Simulation summary

Q: What does r2SCAN+D3(BJ) give for a sheet of tin(IV) oxide (P6_3mc) (1 ML)?
A: The CBM effective mass is 0.35 m_0.

Task: estimate the LDA result for Nb3Sb (P4_2/mmc) (-2.4% biaxial strain in the (001) plane).
Answer: lattice parameter along the a axis 5.078 Å and lattice parameter c 5.291 Å

Q: What does r2SCAN+D3(BJ) give for HfSe2Te2Ti (Pm)?
A: The lattice parameter along the a axis is 6.445 Å, the b-axis lattice constant is 3.755 Å, the lattice parameter c is 6.503 Å, the mass density is 6.748 g/cm3, the avg. NN distance rNN is 2.653 Å and the β (conventional cell) is 90.04 deg.

Q: What does rev-vdW-DF2 give for a sheet of NbS8W3 (Cm) (1 ML)?
A: The heat of formation is -0.9 eV atom⁻¹.

Q: What does r2SCAN give for O2SZn3 (110) (Cmc2_1) (5.1 Å thin film)?
A: The avg. NN distance rNN is 1.970 Å, the extent of the slab's atomic coordinates along the surface normal is 4.390 Å and the shortest interatomic distance is 1.886 Å.

Task: estimate the MACE-MPA-0 (machine-learned potential) result for La3O4Zn (P-43m).
Answer: GH 9.80 GPa, Young's modulus (Voigt–Reuss–Hill average) 28.24 GPa, highest phonon frequency at q = 0 for the cell used in the calculation 403.3 cm^-1, isotropic Poisson ratio (VRH) 0.441, longitudinal wave speed cL in a polycrystal 4.310 km s⁻¹ and speed of sound (shear waves, polycrystal) 1.406 km s⁻¹

Task: estimate the PBE+D3(BJ) result for ClH4Rb5 (001) (I4/mmm) (9.3 Å thin film).
Answer: CBM depth below vacuum 0.9 eV

Task: estimate the PBE result for GeSiTi2 (C2/m).
Answer: density of states within about 0.4 eV of the Fermi energy 0.600 states/eV per atom

Task: estimate the RPBE result for hcp elemental rhodium (10-11) (6.2 Å thin film) (remark: doubtful: it includes the strain energy of another functional's geometry).
Answer: surface energy γ 1.8 J/m^2

Q: What does LDA give for magnesium monoxide (P4_2/mnm)?
A: The lattice parameter along the a axis is 5.444 Å, the lattice parameter c is 3.245 Å, the mass density is 2.784 g/cm3, the avg. NN distance rNN is 1.935 Å and the average nearest-neighbor distance around O (CN = 4) is 1.956 Å.
In the lab, MgO (periclase, Fm-3m) shows a density of 3.6 g/cm³ (298 K).

Task: estimate the r2SCAN result for rock-salt stannous selenide.
Answer: lattice parameter along the a axis 6.016 Å, mass density 6.031 g/cm3, avg. NN distance rNN 3.008 Å and shortest interatomic distance 3.008 Å
In the lab, it shows a = 6.02 Å (halite, 298 K). In the lab, SnSe (orthorhombic, Pnma) shows a density of 6.18 g/cm³.

Q: What does PBE give for the (11-20) surface of MgHgZnTe3 (P3m1) (9.0 Å film)?
A: The CBM depth below vacuum is 3.5 eV.

Q: What does r2SCAN give for the Bi_In^0 defect (14-fold site) in BiIn2 (P-6m2) (27-atom supercell)?
A: The density of states within about 0.4 eV of the Fermi energy is 0.437 states/eV per atom.

Task: estimate the PBE result for the v_N^0 defect in dibarium nitride (R-3m) (in the barium-rich limit, using a cell of 36 atoms) (remark: doubtful: it includes the strain energy of another functional's geometry).
Answer: defect formation enthalpy ΔHf 0.8 eV

Task: estimate the PBEsol result for the (11-20) surface of TaMoCN (P-6m2) (7.3 Å film).
Answer: surface energy γ 2.9 J/m^2

Q: What does PBE give for a (110) film of lithium aluminide (thickness ~11 Å, Cd replacing the outermost Li atoms)?
A: The avg. NN distance rNN is 2.750 Å, the out-of-plane distance between the outermost atoms is 10.53 Å and the distance from a substituent to the closest unsubstituted atom of the slab is 2.789 Å.

Q: What does MACE-MPA-0 (machine-learned potential) give for C5Hf8 (R-3m)?
A: The heat of formation is -0.8 eV atom⁻¹.

Q: What does r2SCAN give for C2SiV (R3m)?
A: The density of states within about 0.4 eV of the Fermi energy is 0.442 states/eV per atom.

Q: What does r2SCAN+D3(BJ) give for Sb4S3Se3 (P21/m)?
A: The CBM effective mass is 0.34 m_0.

Task: estimate the r2SCAN result for Cs3F2KO6P2 (Pmn2_1).
Answer: heat of formation -2.6 eV atom⁻¹

Task: estimate the MACE-MPA-0 (machine-learned potential) result for HfZr4O10 (I4/m) (remark: without LO-TO splitting).
Answer: highest optical phonon frequency at Γ 628 cm^-1

Task: estimate the PBEsol result for SnSi3O8 (C2).
Answer: volume per atom 16 A^3/atom

Task: estimate the MACE-MPA-0 (machine-learned potential) result for fluorite-type iron disilicide (111) (6.2 Å thin film).
Answer: surface energy γ 1.1 J/m^2

Task: estimate the PBEsol result for Sb substituting for Ge (site 1 of 2) in ScGe2NbO8 (I-4) (1 in 4).
Answer: lattice parameter c 10.62 Å, ⟨d⟩ from the doped site to its 4 NNs 2.067 Å and per-atom volume change ΔV/V0 4.935 %

Task: estimate the PBEsol result for Co3Pd2 (C2/m).
Answer: density of states within about 0.4 eV of the Fermi energy 1.082 states/eV per atom, electron spin polarization in an energy window around EF -65.88 % and maximum local spin moment 1.874 Bohr magnetons

Q: What does HSE06 give for a (010) film of InN6Sc2Y3 (~7 Å slab cut parallel to {110} of the tetragonal parent structure, with Al occupying the outermost Y sites) (remark: doubtful: the step to a band edge, which was taken from another method's bands, may not hold here)?
A: The calculated energy band gap is 1.0 eV.

Q: What does PBEsol give for Hg3PbS4 (Pm-3m)?
A: The mass density is 9.003 g/cm3, the avg. NN distance rNN is 2.785 Å, the lattice parameter along the a axis is 5.571 Å, the average nearest-neighbor distance around Pb (CN = 6) is 2.785 Å and the average nearest-neighbor distance around Hg (CN = 6) is 2.785 Å.

Task: estimate the r2SCAN result for Lu2Zn17 (R-3m).
Answer: volume per atom 15 A^3/atom
In the lab, it shows a volume of 15.85 Å³/atom (diffraction).

Task: estimate the LDA result for a sheet of Bi3SbTe6 (Cm) (1 ML).
Answer: calculated energy band gap 0.9 eV

Task: estimate the HSE06 result for zinc-blende boron monophosphide (110) (19.2 Å thin film).
Answer: calculated minimum direct energy gap 2.266 eV
In experiments on BP (F-43m), the smallest direct gap is 4.25 eV (film, photo- and electroreflectance).

Q: What does r2SCAN give for zirconium disulphide (001) (P2_1/c) (9.3 Å thin film) (remark: doubtful: it includes the strain energy of another functional's geometry)?
A: The surface energy γ is 0.9 J/m^2.

Q: What does r2SCAN give for the Ta_i^0 defect in CNbTa (P3m1) (27-atom host supercell, chemical potentials taken from the elemental phases) (remark: doubtful: it includes the strain energy of another functional's geometry)?
A: The defect formation enthalpy ΔHf is 8.2 eV.